Simulation summary

- ZrNi4In (space group F-43m, No. 216): DFT (r2SCAN) (remark: the magnetic order is undecided) largest site-resolved magnetic moment 0.08 μ_B, saturation magnetisation μ_0M_s 0.04 T, magnitude of the spin polarisation of the Fermi-level density of states 19 %, ferromagnetic stabilization energy relative to the lowest competing magnetic order 0.0 meV per magnetic atom
- SrMnCl4 (space group I4_1/a, No. 88): r²SCAN+U+rVV10 largest site-resolved magnetic moment 4.38 μ_B, saturation magnetisation μ_0M_s 0.00 T, ferromagnetic stabilization energy relative to the lowest competing magnetic order -2 meV per magnetic atom
- Ba2CuUO6 (space group I4/m, No. 87): r²SCAN+U largest site-resolved magnetic moment 0.69 μ_B, saturation magnetisation μ_0M_s 0.00 T, ferromagnetic stabilization energy relative to the lowest competing magnetic order -1 meV per magnetic atom
- Ba3Ir2O9 (space group R-3c): DFT (r2SCAN) largest site-resolved magnetic moment 0.96 μ_B, saturation magnetisation μ_0M_s 0.00 T, ferromagnetic stabilization energy relative to the lowest competing magnetic order -78 meV per magnetic atom
- Mn3Fe4(PO4)6 (space group P-1, No. 2): r²SCAN+U largest site-resolved magnetic moment 4.27 μ_B, saturation magnetisation μ_0M_s 0.00 T, ferromagnetic stabilization energy relative to the lowest competing magnetic order -24.2 meV per magnetic atom
- V3H4 (space group Fd-3m, No. 227): DFT (r2SCAN) largest site-resolved magnetic moment 1.20 μ_B, saturation magnetisation μ_0M_s 0.30 T, magnitude of the spin polarisation of the Fermi-level density of states 20 %, ferromagnetic stabilization energy relative to the lowest competing magnetic order 39 meV per magnetic atom
- Zn2Mn2Nb2O9 (space group P-3c1, No. 165): DFT (r2SCAN) largest site-resolved magnetic moment 4.10 μ_B, saturation magnetisation μ_0M_s 0.00 T, ferromagnetic stabilization energy relative to the lowest competing magnetic order -56 meV per magnetic atom
- Cr3IrN (space group Pm-3m): DFT (r2SCAN) largest site-resolved magnetic moment 2.14 μ_B, saturation magnetisation μ_0M_s 0.34 T, magnitude of the spin polarisation of the Fermi-level density of states 8 %, ferromagnetic stabilization energy relative to the lowest competing magnetic order -286 meV per magnetic atom
- CaMn2P2 (space group P-3m1, No. 164): DFT (r2SCAN) largest site-resolved magnetic moment 3.84 μ_B, saturation magnetisation μ_0M_s 0.00 T, ferromagnetic stabilization energy relative to the lowest competing magnetic order -404 meV per magnetic atom [experiment: ordered moment 4.2 μB (single crystal, for Mn, 6 K, single-crystal neutron diffraction)]
- VMn2B4 (space group Immm, No. 71): DFT (r2SCAN) largest site-resolved magnetic moment 2.29 μ_B, saturation magnetisation μ_0M_s 0.93 T, magnitude of the spin polarisation of the Fermi-level density of states 19 %, ferromagnetic stabilization energy relative to the lowest competing magnetic order 61 meV per magnetic atom
- CuZn2V2O8 (space group P-1): r²SCAN+U largest site-resolved magnetic moment 0.68 μ_B, saturation magnetisation μ_0M_s 0.00 T, ferromagnetic stabilization energy relative to the lowest competing magnetic order -7 meV per magnetic atom
- Ag6OsCl12 (space group R-3, No. 148): r²SCAN+rVV10 largest site-resolved magnetic moment 1.27 μ_B, saturation magnetisation μ_0M_s 0.06 T, magnitude of the spin polarisation of the Fermi-level density of states 67 %, ferromagnetic stabilization energy relative to the lowest competing magnetic order 6 meV per magnetic atom